Calculated properties

monoclinic Sb2S3 (C2/m, No. 12), two-dimensional (2D) nanosheet, number of layers: 2 by RPBE+D3 → ionisation energy 5.63 eV
orthorhombic Na3Sb (Cmcm, No. 63), Sn at the Sb position, (11-20)-oriented, in-plane biaxial strain of -1.2%, 1 of 8 sites doped by DFT (PBEsol) → lattice parameter along the a axis 5.363 angstrom, length of lattice vector b 9.077 angstrom, lattice parameter c 9.317 angstrom, ⟨d⟩ from the doped site to its 11 NNs 3.284 angstrom, per-atom volume change ΔV/V_0 0.293 %
4H-Ag (P63/mmc), (0001) surface, 4.7 Å film by PBE+D4 (remark: doubtful: the k-mesh, or the interpolation on it, may be too coarse) → density of states within about 0.2 eV of the Fermi energy 0.292 states/eV per atom
Pt2GeSi, slab cut parallel to the (100) plane, ~7 Å thick ({110} of the parent tetragonal lattice) by DFT (PBEsol) → density of states within about 0.2 eV of the Fermi energy 0.262 states/eV per atom
thortveitite-type Y2Si2O7, Ti at the Y position, sublattice concentration 1/8 by DFT (PBE) → lattice parameter along the a axis 6.858 angstrom, length of lattice vector b 8.969 angstrom, lattice parameter c 4.756 angstrom, ⟨d⟩ from the doped site to its 6 NNs 2.114 angstrom, per-atom volume change ΔV/V_0 -2.288 %
monoclinic Pb2Si4C5Ge (Pm, No. 6) by PET-MAD-S 1.6 (machine-learned potential) → shear modulus (VRH average) 83.27 GPa, E_VRH 207.2 GPa, maximum zone-centre vibrational frequency of the computational cell 853.5 cm⁻¹, polycrystalline Poisson's ratio ν (Hill average) 0.244, polycrystalline longitudinal sound velocity 6.225 km/s, isotropic aggregate V_S 3.623 km/s
monoclinic Ni3PtSi4 (Pm, No. 6), neutral Pt-on-Ni antisite (site 3 of 3), 32 atoms per supercell, pure elements as reference by MACE-MPA-0 (machine-learned potential) → formation energy -0.35 eV
orthorhombic CuPdSn8 (C222, No. 21) by PET-OMat-S (machine-learned potential) → isotropic aggregate V_S 1.445 km/s, θ_D^el 165.4 K
MgZn2O3 (P3m1), (11-20) surface, 6.4 Å film by DFT (PBE) → EA 3.77 eV
AuAsP2Se7 (C2), sheet, 2 layers by hybrid DFT (HSE06) (remark: doubtful) → EA 4.04 eV
Al5SbP2As2 (P1) by DFT (r2SCAN) → hole eff. mass (directional harmonic avg.) 0.419 m_e
orthorhombic AgAuS (Cmcm, No. 63), (100) face, d_slab = 4.5 Å by WC → EA 2.79 eV
TiO2-B, (001) face, d_slab = 12.5 Å by DFT (LDA) → computed minimum vertical band gap 2.736 eV; vs experiment: bulk TiO2 (anatase, I41/amd): smallest direct gap 3.98 eV (experiment quoted from earlier work)
MgCeLuGe2 (Cmmm), Si substituting for Ge (next to 4 Ce, 1 Ge, 2 Lu and 2 Mg), 25% Si by DFT (PBEsol) → total spin moment m_s of the cell 0.922 μ_B, maximum site-projected spin moment 0.423 μ_B, density of states within about 0.4 eV of the Fermi energy 1.271 states/eV per atom, spin polarization P close to the Fermi level 39.69 %
tetragonal LaIrP (I41md, No. 109) by DFT (PBEsol) → formation enthalpy -1.19 eV per atom
tetragonal LaNi2P2 (I4/mmm, No. 139), (100) face, d_slab = 6.0 Å by DFT (PBE) → mean nearest-neighbour distance 2.376 angstrom, distance between the top and bottom atomic planes of the slab 4.257 angstrom, shortest interatomic distance 2.179 angstrom